Compound; Symmetry; Case; Theory; Cell volume per atom [Å3/atom]; lab value
yttrium niobate (YNbO4); P2_1; -1% biaxial strain in the (001) plane; GGA-PBEsol; 12; unstrained YNbO4 (C2/c): volume 12.22 Å³/atom (diffraction)
Mg2Zn3S3Se2; R3m; -; MACE-MPA-0+D3(BJ) (machine-learned potential); 22; -
NiCu2; I4/mmm; -0.8% biaxial strain in the (001) plane; PET-MAD-S 1.6 (machine-learned potential); 11; -
GeSiN2O; Cm; -2.4% uniaxial strain along [001]; GGA-PBEsol; 13; -
Mo2RhNiAl4; R-3m; at 4 GPa; MACE-MPA-0 (machine-learned potential); 14; -
HfMoCN; P3m1; -; GGA-PBEsol; 11; -
CsSnI2Br; P4/mmm; +1.6% biaxial strain in the (001) plane; MACE-MPA-0+D3(BJ) (machine-learned potential); 46; -
Co2PtNiAs2; P-62m; -; PET-OMat-S (machine-learned potential); 13; -
PbCdSe2; R-3m; at 1 GPa; MACE-MPA-0 (machine-learned potential); 26; -
LaAlRu; Imma; +2.25% biaxial strain in the (001) plane; PET-MAD-S 1.6 (machine-learned potential); 21; -
ScTaS2; P-3m1; +1.5% biaxial strain in the (11-20) plane; SevenNet-l3i5 (machine-learned potential); 17; -
Pb2BiTaO6; P4/mmm; -; GGA-PBE; 16; -